DFT results

rhombohedral Pb3LaTa3O12 in R3m was studied in DFT-PBEsol, where its mean atomic volume equals 13.1 Å³/atom.

monoclinic Si2GeO6 in C2 (+1.6% isotropic strain within the (001) plane) was studied in DFT (r2SCAN), where its distance from Ge to its farthest first-shell neighbor equals 1.738 Å and its εzz (z normal to the (001) plane) equals -0.563 %.

trigonal SnReSSe3 in P3m1 (-3% isotropic strain within the (0001) plane) was studied in PBE+D3(BJ) (remark: doubtful), where its εzz (z normal to the (0001) plane) equals 3.682 %.

ZrCu3O4 in P2/m (at 1.5 GPa) was studied in SCAN, where its calculated energy gap equals 0.28 eV.

orthorhombic WVO4 in Cmmm (under uniaxial strain of +1.2% in the [100] direction) was studied in MACE-MPA-0 (machine-learned potential) (remark: doubtful: it relaxed to a cell whose proportions differ from the given one's by over 8%), where its strain energy equals 1.786 meV atom⁻¹ and its uniaxial stress (tension positive) equals 4.120 GPa.

ScPtSn2 in P4/mmm was studied in DFT-PBEsol, where its mean density of states in a window of roughly ±0.2 eV centred on EF equals 0.485 states/eV per atom.

HfO2 in P42/nmc (-1% biaxial strain in the (110) plane) was studied in RPBE, where its calculated energy gap equals 4.82 eV. When unstrained HfO2 (phase not stated) is measured, the band gap is 5.68 eV.

Within DFT-PBEsol, monoclinic Nb6C5 in C2/m (+3% isotropic strain within the (010) plane) is found to have a lattice parameter a of 5.612 Å, a b lattice parameter of 9.256 Å, a unit-cell parameter c of 5.598 Å, a calculated density of 7.487 g/cc, a mean nearest-neighbor separation of 2.141 Å and a shortest bond length from Nb to its first coordination sphere of 2.125 Å. In the lab, Nb6C5 (C2/m) shows a = 5.447, b = 9.435, c = 5.447 Å (diffraction, on the paper's own axes).